Computed values

Within SG4, Sn5STe4 (space group Imm2) (P = 6 GPa) is found to have a calculated band gap of 0.00 eV.
Within r2SCAN meta-GGA, PbSn2ZnSe4 (space group Pmm2) is found to have a calculated band gap of 0.00 eV.
LiY2RuO6 (space group C2/m) was studied in HSE06 hybrid DFT, where its calculated band gap equals 2.21 eV.
MoTaS4 (space group P-6m2) was studied in GW (G0W0@PBEsol), where its calculated band gap equals 0.00 eV.
Be3Hg5S7Se (space group P3m1) was studied in r2SCAN meta-GGA, where its calculated band gap equals 0.00 eV.
KPH (space group P1) was studied in HSE06 hybrid DFT, where its calculated band gap equals 2.77 eV.
Experiment gives PdSe2 (Pbca) at ambient pressure a band gap of 0.4 eV (powder, resistivity). Within GAM, pyrite-type PdSe2 (P = 10 GPa) is found to have a calculated band gap of 0.00 eV.
Within r2SCAN meta-GGA, CaBeSe2 (space group I-42d) is found to have a calculated band gap of 2.76 eV.
Within HSE06+D3, C20H16Br2 (space group P-1) (biaxially strained by +1.5% in the (001) plane) is found to have a calculated band gap of 4.28 eV.
Within r2SCAN+rVV10, Cu2MnHfS4 (space group I-42m) is found to have a calculated band gap of 1.64 eV.
Within HSE06 hybrid DFT, YAuPb (space group P6_3/mmc) (same cell size and shape as YCuPb) is found to have a calculated band gap of 0.00 eV.
KNaSrCaI6 (space group R3) (-1% uniaxial strain along [11-20]) was studied in HSE06 hybrid DFT, where its calculated band gap equals 5.23 eV.
ZrMn2Cu3 (space group P4/mmm) was studied in PBEsol+DMFT, where its calculated band gap equals 0.00 eV.
C8H4N2Se2 (space group P2_1/c) (P = 1 GPa) was studied in HSE06+D3, where its calculated band gap equals 3.62 eV.
CoIn2S4 (space group I-4) was studied in r2SCAN meta-GGA, where its calculated band gap equals 1.26 eV.
Within DFT (PBEsol), Ag3TlZrS4 (space group P-43m) is found to have a calculated band gap of 1.90 eV.